Crystal	Symmetry	Method	Volume [Å³/atom]	expt.
Cr-Ni-Be compound Cr$_2$NiBe$_2$	No. 139	r2SCAN meta-GGA	10.8	-
Ta-Co compound TaCo$_2$	No. 139	r2SCAN meta-GGA	13.3	TaCo2 (Fd-3m): volume 12.59 Å³/atom (diffraction)